Simulation summary

We ran r²SCAN+rVV10 on Zr$_3$Pd$_3$Bi$_4$ (space group I$\bar{4}$3d) and found that its E$_{form}$ is -0.5 eV atom⁻¹.
We ran r²SCAN on BaRh2PbSb (space group I4mm) and found that its ρ is 8.74 g cm⁻³, its atomization energy per atom is 4.26 eV atom⁻¹ and its DOS at the Fermi level is 0.51 per eV per atom.
We ran r²SCAN+D4 on (N2S3)(AsF6)2 (space group P1) and found that its ρ is 3.11 g cm⁻³.
When Li$_4$Mn$_3$O$_8$ (space group F222) (element: Li) is calculated with the filling of voids (a learned potential's choice of filling), the moles of Li atoms taken up per mole of host formula units is 1.
When SrTi(BO$_3$)$_2$ (space group R$\bar{3}$c) is calculated with HSE06, the theoretical electronic band gap is 4.9 eV.
We ran HSE06 on NaLiSiF$_6$ (space group P321) and found that its theoretical E$_g$ (direct) is 10.32 eV.
When AlGe2As3 (space group R3m) is calculated with HSE06, the theoretical electronic band gap is 0.0 eV.
When K2ZnPo2 (space group Ibam) is calculated with r²SCAN+rVV10, the atomic volume is 37 Å3/atom.
When LiTl2GaF6 (space group Fm-3m) is calculated with HSE06, the magnetic moment per atom is 0.0 μB/atom.
We ran r²SCAN on LaBiIrO6 (space group P-1) and found that its energy difference ΔE = E(AFM) − E(FM) with both states in the same structure is -195.7 meV per magnetic atom, its Δ(E$_{AFM}$ − E$_{FM}$) per +1% volumetric strain is -2.52 meV per magnetic atom, its volume expansion with ferromagnetically aligned spins relative to antiferromagnetically aligned spins is -0.31 % and its moment magnitude with parallel spin alignment relative to that with antiparallel alignment is 0.83.
We ran r²SCAN+D4 on (HClO)$_2$(Cl$_2$) (space group P2$_1$/c) and found that its theoretical electronic band gap is 2.9 eV.
In the lab, SrFeO3 (Pm-3m) shows a band gap of 0.0 eV (film, ellipsometry). When SrFeO$_3$ (strontium ferrate(IV)) (space group C2/m) is calculated with r²SCAN, the theoretical electronic band gap is 0.2 eV.
We ran r²SCAN on KVBr$_3$ (space group P6$_3$/m) and found that its maximum local magnetic moment is 2.50 μB, its saturation magnetic polarisation J$_s$ is 0.00 T and its min(E$_{non}$-FM) − E$_{FM}$ is -120.4 meV per magnetic atom.
When Tl$_2$Hg$_2$Se$_3$S (space group P1) is calculated with r²SCAN+rVV10, the atomic volume is 29 Å3/atom.
When Cu2S (space group P4/nmm) is calculated with r²SCAN+rVV10, the modulus of rigidity is 17 GPa and the modulus of elasticity in tension is 43 GPa.
When SrSeO$_4$ (strontium selenate) (space group P2$_1$/c) is calculated with G0W0@r²SCAN, the theoretical smallest vertical QP gap minus fundamental QP gap (G₀W₀ without e–h interaction) is 0.03 eV.